Measurements on Na2Co2TeO6 (C2/m) find an ordered moment of 1.83 μB (for Co, 1.6 K, neutron powder diffraction). According to r2SCAN+SOC, monoclinic Na2Co2TeO6 has a maximum site-projected spin moment of 2.647 Bohr magnetons and a largest orbital moment magnitude on any atom of 0.084 Bohr magnetons.